We ran r2SCAN+U on NiDy2KO5 (No. 12) and found that its density is 7.11 g/cm³ and its energy above competing phases is 21 meV/atom.

We ran DFT-r2SCAN on NbNiB (P-62m) and found that its bulk modulus is 267 GPa.

When Co2SbO5 (P1) is calculated with r2SCAN+U, the density is 5.22 g/cm³ and the energy above competing phases is 180 meV/atom.

We ran DFT-HSE06 on B2H6 (P21/c) and found that its calculated least direct gap is 6.95 eV.

When Li3ScO2N6 (No. 12) is calculated with DFT-r2SCAN, the formation energy is -1.18 eV per atom.

When Os2SiB2 (No. 139) is calculated with DFT-r2SCAN, the formation energy is -0.36 eV per atom.

When ordered BiI1.5Cl1.5 (No. 15) is calculated with r2SCAN+rVV10, the magnetic moment is 0.00 μB per atom.

When Ti5Sn2Si (I4/mcm) is calculated with DFT-r2SCAN, the bulk modulus is 125 GPa.

When Mo5Si2P (No. 140) is calculated with DFT-PBE, the volume is 14.2 Å³ per atom.

When thorium oxyfluoride (No. 11) (gap: HSE06) is calculated with the Bethe-Salpeter equation (on r2SCAN's bands), the binding energy of the lowest singlet exciton by the Bethe-Salpeter equation is 1.838 eV, the height of the first bright exciton above the lowest singlet is 51 meV, the total oscillator strength of the first bright exciton is 0.94 per nm³, the best-polarised oscillator strength of the first bright exciton is 2.8 per nm³ and the height of the lowest singlet exciton above the lowest triplet is 71.0 meV.

We ran DFT-r2SCAN on K2CeS3 (Cmmm) and found that its formation energy is -1.73 eV per atom.

We ran r2SCAN+rVV10 on metaboric acid (No. 7) and found that its volume is 6.8 Å³ per atom. Measurements on HBO2 (P21/c) find a volume of 8.88 Å³/atom (diffraction).

When Sr2PO3F3 (No. 9) is calculated with DFT-r2SCAN, the density is 4.12 g/cm³, the energy above competing phases is 24 meV/atom and the cohesive energy is 5.48 eV/atom.

We ran PBE0 on beryllium carbonate (No. 152) and found that its calculated band gap is 8.90 eV.

When NbTaAg2S4 (No. 156) is calculated with r2SCAN+rVV10, the magnetic moment is 0.00 μB per atom.

We ran r2SCAN+U on VReCl6 (R-3) and found that its largest atomic moment is 2.41 μB, its magnetisation is 0.00 T and its lead of parallel spins over the best other order is -41.4 meV per magnetic atom.

When CuMgYP2 (No. 156) is calculated with r2SCAN+rVV10, the formation energy is -1.06 eV per atom.

We ran DFT-r2SCAN on Be18Co2Cr2Mo (No. 227) (NM calculation) and found that its shear modulus is 108 GPa and its Young's modulus is 265 GPa.

We ran DFT-r2SCAN on Fe3NaCs2As4 (No. 72) and found that its magnetic moment is 0.00 μB per atom.

When Mn5Cu2O12 (No. 2) is calculated with r2SCAN+U, the largest atomic moment is 2.73 μB, the magnetisation is 0.27 T and the lead of parallel spins over the best other order is -4 meV per magnetic atom.

When Fe2YO4 (No. 166) is calculated with r2SCAN+U, the density is 4.97 g/cm³, the energy above competing phases is 62 meV/atom and the states at Fermi level is 0.16 per eV per atom.

When PdCs4Te2 (No. 166) is calculated with r2SCAN+rVV10, the volume is 47.8 Å³ per atom.

We ran r2SCAN+rVV10 on KLuO2 (R-3m) and found that its volume is 15.0 Å³ per atom.

We ran DFT-r2SCAN on WMo3O8 (P1) and found that its magnetic moment is 0.00 μB per atom.